Computed values

| Crystal | Symmetry | Case | experiment | Theory | Remark | Volume per atom [Å³ per atom] |
|---|---|---|---|---|---|---|
| PbCdAg2O4 | I-42m | - | - | LDA | - | 16.3 |
| Al2SnI6 | R3 | - | - | rVV10 | - | 40.5 |
| In2SiSTe2 | P3m1 | - | - | SOGGA11 | doubtful: it relaxed to a cell whose proportions differ from the given one's by over 8% | 24.6 |
| RuMo2Ti2 | I4/mmm | - | - | r²SCAN | - | 15.2 |
| Al2NbTi5C4 | P3m1 | - | - | HSE12s | - | 12.5 |
| Zn2PdNi2Ca | P-3m1 | - | - | r²SCAN | - | 16.0 |
| In3Ga5P8 | R3m | - | - | PET-OMAD-S (machine-learned potential) | - | 22.1 |
| Al3P2N | I-4m2 | - | - | PBEsol | - | 16.4 |
| 8H-SiC | P6_3mc | +1.5% strain applied along the [1-100] axis | unstrained SiC (8-layer polytype, P63mc): volume = 10.34 Å³/atom (diffraction) | r²SCAN | - | 10.4 |
| CeRbS2 | R-3m | - | volume = 29.77 Å³/atom (293 K, diffraction) | PBEsol | - | 28.5 |
| Mg2CdS2Se | R3m | at p = 8 GPa | - | rev-vdW-DF2 | - | 22.5 |
| InHf4GeN2 | P-6m2 | - | - | LDA | - | 15.3 |
| SnIn2ZnN4 | Pmm2 | - | - | vdW-DF2 | - | 16.1 |
| Mg2CdSc6Zn3 | Cmmm | - | - | r²SCAN | - | 20.5 |
| PtHf3Se8 | P-3m1 | -1.6% isotropic strain within the (0001) plane | - | r2SCAN+D3(BJ) | - | 23.8 |
| SnSiSe4 | P-1 | - | - | PET-OMat-S+D3(BJ) (machine-learned potential) | - | 23.7 |